Simulation summary

Task: estimate the DFT-PBE result for TiRuPtAl in P4mm.
Answer: energy of formation -0.87 eV/atom

Q: What does DFT-PBE give for WTa3Se5Te3 in P3m1 (remark: doubtful: it includes the strain energy of another functional's geometry)?
A: The energy of formation is -0.53 eV/atom.

Task: estimate the DFT-PBEsol result for Fe4Co3Pt in Cmmm.
Answer: density of states within about 0.2 eV of the Fermi level 0.991 states/eV per atom, spin polarisation near the Fermi level -69.15 % and largest spin moment on one atom 2.796 μB

Task: estimate the MACE-MPA-0 (machine-learned potential) result for Ir2Sb in Fm-3m.
Answer: energy of formation 0.17 eV/atom

Task: estimate the HSE06@PBE result for lithium niobate (LiNbO3) in R3c (at 12 GPa).
Answer: calculated smallest direct gap 5.704 eV
When LiNbO3 (R3c) at ambient pressure is measured, the smallest direct gap is 4.12 eV (optical absorption).

Q: What does optB86b-vdW give for silicon carbide (SiC) in P63/mmc?
A: The volume is 8.5 Å³/atom.
In the lab, SiC (51-layer polytype, R3m) shows a volume of 10.34 Å³/atom (diffraction).

Task: estimate the DFT-PBE result for delta′-dititanium nitride.
Answer: density of states within about 0.2 eV of the Fermi level 0.442 states/eV per atom

Task: estimate the WC result for Ga2MoO6 in P42/mnm.
Answer: energy of formation -1.87 eV/atom

Task: estimate the PW91 result for Co3Fe in Pm-3m.
Answer: density of states within about 0.2 eV of the Fermi level 1.025 states/eV per atom, mean Fermi velocity 3.105 10⁵ m/s, spin polarisation near the Fermi level -65.33 % and largest spin moment on one atom 2.622 μB

Q: What does DFT-r2SCAN give for GeSiCSn in Pmm2?
A: The calculated band gap is 0.00 eV.

Task: estimate the DFT-PBEsol result for MnNi2Si in Fm-3m.
Answer: density 7.497 g/cm³, mean distance to the nearest neighbour 2.434 Å, lattice constant a 5.621 Å and mean distance from the Mn site to its 8 nearest neighbours 2.434 Å

Task: estimate the DFT-PBEsol result for Cd4SeTe3 in P-4m2 (on the lattice of Hg4SeTe3).
Answer: calculated smallest direct gap 0.479 eV

Q: What does LAK give for fcc copper (at 3 GPa)?
A: The volume is 11.9 Å³/atom.
In experiments on Cu (Fm-3m) at ambient pressure, the volume is 11.49 Å³/atom (180 K, diffraction).

Q: What does DFT (LDA) give for Zn2GaIn3O8 in R-3m (-1.2% biaxial strain in the (0001) plane)?
A: The calculated smallest direct gap is 1.418 eV.

Task: estimate the DFT (LDA) result for HfTaS3Se in P3m1.
Answer: density of states within about 0.2 eV of the Fermi level 0.376 states/eV per atom

Task: estimate the DFT-PBE result for MgCuPCl in I-4m2.
Answer: lattice constant a 4.935 Å, lattice constant c 12.35 Å, density 3.406 g/cm³ and mean distance to the nearest neighbour 2.494 Å

Task: estimate the PW91 result for Na2Hg2CSe in P-6m2 (remark: doubtful: it relaxed to a cell whose proportions differ from the given one's by over 8%).
Answer: calculated band gap 0.00 eV

Q: What does B3PW91 give for Ge3Si in P3m1 (-1.5% biaxial strain in the (0001) plane)?
A: The calculated band gap is 1.27 eV.

Task: estimate the DFT-PBE result for HfSnO4 in Cmmm (+1.6% biaxial strain in the (100) plane, other dimensions held).
Answer: mean electron mass 0.31 m_e

Task: estimate the PBE+D4 result for LaInGa in P-6m2 (+0.75% biaxial strain in the (10-10) plane).
Answer: density of states within about 0.2 eV of the Fermi level 0.552 states/eV per atom and mean Fermi velocity 4.972 10⁵ m/s

Q: What does DFT-PBEsol give for Fe2Pt3Co3 in P4mm (+2.4% biaxial strain in the (001) plane)?
A: The calculated band gap is 0.00 eV.

Task: estimate the DFT-PBEsol result for β-tridymite SiO2 in P63/mmc.
Answer: lattice constant a 5.286 Å, lattice constant c 8.626 Å, density 1.912 g/cm³ and mean distance to the nearest neighbour 1.618 Å
Experimentally, it has a = 5.01, c = 8.18 Å (α-tridymite, hexagonal cell) and a density of 2.22 g/cm³ (β2-tridymite (high), high-temperature phase).

Q: What does DFT-PBEsol give for Pb3Ge5 in P3m1 (on the lattice of Sn3Ge5)?
A: The mean distance to the nearest neighbour is 2.525 Å and the mean distance from the Pb site to its 4 nearest neighbours is 2.677 Å.

Q: What does PET-OMAD-S (machine-learned potential) give for AuAg2Bi2 in Cmce (at 0.5 GPa)?
A: The volume is 22.3 Å³/atom.